| Crystal | Symmetry | Case | experiment | Theory | Remark | Result |
|---|---|---|---|---|---|---|
| Pb$_3$SnTi$_2$O$_9$ | Pmm2, #25 | - | - | DFT (PBE) | - | electron effective mass m* 0.79 m₀ |
| Al$_4$PAs$_2$Sb | Pmm2, #25 | - | - | r²SCAN+rVV10 | doubtful: it includes the strain energy of another functional's geometry | E$_f$ -0.50 eV per atom |
| HfZr$_4$WN$_6$ | Pm, #6 | - | - | MACE-MPA-0 (machine-learned potential) | - | lowest q = 0 optical phonon frequency ν$_{opt}$ (minus sign if imaginary) 65.60 cm^-1 |
| In4O4SeTe | C2/m | - | - | MACE-MPA-0 (machine-learned potential) | - | E$_f$ -1.19 eV per atom |
| Ti$_2$N$_2$FBr | Pmm2, #25 | - | - | SevenNet-0+D3(BJ) (machine-learned potential) | - | Hill-averaged shear modulus G$_H$ 31.01 GPa; Young's modulus (Voigt–Reuss–Hill average) 78.57 GPa; Poisson's ratio ν$_H$ in the Hill approximation 0.267 |
| Cd2Sb2O7 | Fd-3m | +2% uniaxial strain along [001] | - | DFT (PBEsol) | - | V/N 12.6 A^3/atom |
| Zr3CrN4 | Pm-3m | - | - | DFT (PBE) | - | total magnetic moment per atom 0.40 μB/atom |
| ilmenite-type CoMnO$_3$ | - | - | a = 4.933, c = 13.71 Å (ilmenite, 298 K) | DFT (PBEsol) | - | lattice constant a 4.813 Å; unit-cell parameter c 13.65 Å; density ρ 5.889 g cm⁻³; ⟨d$_{NN}$⟩ 1.872 Å |
| SnSiC$_2$ | R3m, #160 | - | - | DFT (PBEsol) | - | electron effective mass m* 0.31 m₀ |
| wurtzite ZnS | - | -2.4% biaxial strain in the (0001) plane, other dimensions held | unstrained ZnS (F-43m): electronic permittivity 5.13 | DFT (PBEsol) | - | lowest q = 0 optical phonon frequency ν$_{opt}$ (minus sign if imaginary) 65.05 cm^-1; ⟨ε$_∞$⟩ 6.011 |
| Au3Cu4 | Imm2 | +2% biaxial strain in the (001) plane | - | DFT (PBE) | - | electronic DOS in a window of about ±0.2 eV centered on the Fermi energy 0.286 states/eV per atom |
| Al$_6$SiGe | P$\bar{6}$m2, #187 | - | - | PET-OMAD-S (machine-learned potential) | - | V/N 16.1 A^3/atom |